Simulation summary

Task: estimate the HSEsol result for matlockite-type lanthanum oxide iodide.
Answer: theoretical VBM–CBM gap 4.73 eV
Experimentally, it has an optical gap of 4.82 eV (powder, diffuse reflectance edge).